{"formula": "rhombohedral ordered LiTa0.5Nb0.5O3", "sg": "R-3", "case": "at 4 GPa", "xc": "PBEsol", "volume [Å³/atom]": 10.3}
{"formula": "orthorhombic Sn2HfGeO8", "sg": "Cmm2", "xc": "PBE", "computed band gap [eV]": 1.53}
{"formula": "SnSiO4", "sg": "C2/m", "case": "-1% biaxial strain in the (100) plane", "xc": "MACE-MPA-0 (machine-learned potential)", "volume [Å³/atom]": 20.4}
{"formula": "tetragonal TlInSe2", "sg": "I4/mcm", "xc": "LDA", "density of states within about 0.2 eV of the Fermi level [states/eV per atom]": 0.289}
{"formula": "inverse spinel cadmium stannate", "sg": "Imma", "xc": "PBE", "shear modulus (Hill average) [GPa]": 38.73, "Young's modulus (Hill average) [GPa]": 104.5, "energy relative to the Pbam structure [meV/atom]": -0.310, "Poisson's ratio (Hill average)": 0.349, "longitudinal speed of sound in a polycrystal [km/s]": 5.040}
{"formula": "Ta3VO10", "sg": "Pm", "xc": "PET-OMAD-S+D3(BJ) (machine-learned potential)", "volume [Å³/atom]": 13.0}
{"formula": "α-lithium nitride", "case": "+1% biaxial strain in the (0001) plane", "expt.": "unstrained Li3N (P6/mmm): static permittivity 10.5 (in the basal plane, infrared reflectivity)", "xc": "PBEsol", "remark": "doubtful", "static dielectric constant": 11.3}
{"formula": "Bi2RuAlO6", "sg": "R-3", "xc": "PBEsol", "density [g/cm³]": 9.294, "mean distance to the nearest neighbour [Å]": 2.020, "lattice constant a [Å]": 5.590, "lattice constant c [Å]": 12.71, "mean distance from the Ru site to its 6 nearest neighbours [Å]": 2.050}
{"formula": "alpha-Si3N4", "sg": "P31c", "case": "-2% biaxial strain in the (0001) plane", "xc": "GFN1-xTB (tight binding)", "energy relative to the unstrained cell [meV/atom]": 10.08, "mean in-plane stress, positive in tension [GPa]": -7.134}
{"formula": "rhombohedral Zr2CN", "sg": "R-3m", "case": "-2.25% uniaxial strain along [11-20], other dimensions held", "xc": "PET-OMAD-S (machine-learned potential)", "energy relative to the unstrained cell [meV/atom]": 8.564, "uniaxial stress, positive in tension [GPa]": -10.23}
{"formula": "rhombohedral TiMg2SiO6", "sg": "R-3", "case": "R-3 order with 0% unlike pairs", "xc": "SevenNet-0 (machine-learned potential)", "energy relative to the R3 order [meV/atom]": -7.925}
{"formula": "rhombohedral calcium stannate (CaSnO3)", "sg": "R-3", "case": "+0.5% uniaxial strain along [0001]", "xc": "rev-vdW-DF2", "computed smallest direct gap [eV]": 3.027}
{"formula": "beta-silicon tetrabromide", "case": "at 0.5 GPa", "xc": "rev-vdW-DF2", "remark": "doubtful", "hole mass (harmonic mean over directions) [m_e]": 3.054}
{"formula": "wurtzite zinc telluride", "sg": "P63mc", "expt.": "ZnTe (F-43m): bulk modulus 50.9 GPa", "xc": "PBE", "bulk modulus [GPa]": 50}
{"formula": "Mg2PBr", "sg": "R3m", "xc": "PBE+D3(BJ)", "bulk modulus [GPa]": 32}
{"formula": "alpha-zirconium", "sg": "P63/mmc", "case": "+1% uniaxial strain along [11-20]", "expt.": "unstrained Zr (P63/mmc): volume 23.28 Å³/atom (diffraction)", "xc": "PBEsol", "volume [Å³/atom]": 22.5}
{"formula": "HfZrGe2S8", "sg": "P422", "xc": "PET-MAD-S 1.6 (machine-learned potential)", "lowest optical phonon at the zone centre (negative if imaginary) [cm⁻¹]": 86.91}
{"formula": "rutile-type manganese(II) fluoride", "case": "on the lattice of FeF2", "expt.": "unstrained MnF2 (rutile, P42/mnm): ordered moment 5 μB (for Mn)", "xc": "PBEsol", "largest spin moment on one atom [μB]": 4.851}
{"formula": "tetragonal Co2CuScS4", "sg": "P4/mmm", "xc": "SevenNet-0 (machine-learned potential)", "remark": "doubtful: it relaxed to a cell whose proportions differ from the given one's by over 8%; without LO-TO splitting", "highest zone-center phonon frequency [cm-1]": 394}
{"formula": "hexagonal boron nitride (BN)", "sg": "P-6m2", "expt.": "BN (F-43m): volume 5.91 Å³/atom (diffraction)", "xc": "GFN1-xTB (tight binding)", "volume [Å³/atom]": 9.3}
{"formula": "CuAu-I ordered In0.5Ga0.5As", "expt.": "In0.5Ga0.5As (alloy): band gap 0.8 eV (polycrystal, 100 K, direct, n = 5e16 to 2.5e18 cm-3, photoconductivity)", "xc": "HSEsol", "computed band gap [eV]": 0.29}
{"formula": "rhombohedral BiSbSeTe2", "sg": "R3m", "case": "at 1.5 GPa", "xc": "PBE+D3", "remark": "without LO-TO splitting", "highest zone-center phonon frequency [cm-1]": 174}
{"formula": "HfSiC2", "sg": "P63mc", "xc": "PBEsol", "volume [Å³/atom]": 13.0}
{"formula": "tetragonal ordered Zr0.5Ti0.5O2", "sg": "P-4m2", "expt.": "Zr0.5Ti0.5O2 (alloy, Pbcn): band gap 3.65 eV (diffuse reflectance at room temperature)", "xc": "GW (G0W0 from PBE)", "computed band gap [eV]": 3.84}
{"formula": "tetragonal GaAuSr2O4", "sg": "P4/mmm", "xc": "SevenNet-0 (machine-learned potential)", "shear modulus (Hill average) [GPa]": 46.43, "Young's modulus (Hill average) [GPa]": 120.7, "elastic constant C11 [GPa]": 215.0, "elastic constant C12 [GPa]": 143.6, "elastic constant C13 [GPa]": 42.57, "elastic constant C33 [GPa]": 114.3}
{"formula": "NbTe2", "case": "sheet", "xc": "MS2", "remark": "without LO-TO splitting", "highest zone-center phonon frequency [cm-1]": 283}
{"formula": "CrMnO4", "sg": "Cmmm", "case": "-2.25% uniaxial strain along [100]", "expt.": "unstrained CrMnO4 (Cmcm): volume 12.84 Å³/atom (298 K, diffraction)", "xc": "PBEsol", "volume [Å³/atom]": 9.0}
{"formula": "AlBP2", "sg": "P3m1", "case": "-1% biaxial strain in the (0001) plane", "xc": "PBEsol", "energy relative to the unstrained cell [meV/atom]": 2.415, "mean in-plane stress, positive in tension [GPa]": -2.443}
{"formula": "hexagonal TaTiSi2", "sg": "P-6m2", "case": "+2.4% uniaxial strain along [001]", "xc": "LDA (VWN)", "computed band gap [eV]": 0.00}
{"formula": "rhombohedral ordered In0.5GaAl0.5O3", "sg": "R3", "xc": "PBE+D3(BJ)", "remark": "doubtful: it includes the strain energy of another functional's geometry", "formation energy [eV/atom]": -2.05}
{"formula": "CoAg", "sg": "Cmmm", "xc": "PBEsol", "volume [Å³/atom]": 13.9}
{"formula": "trigonal VTiBa2S6", "sg": "P-3m1", "case": "+2% biaxial strain in the (0001) plane", "xc": "PBE", "largest spin moment on one atom [μB]": 0.097, "energy relative to the unstrained cell [meV/atom]": 5.205, "mean in-plane stress, positive in tension [GPa]": 1.857}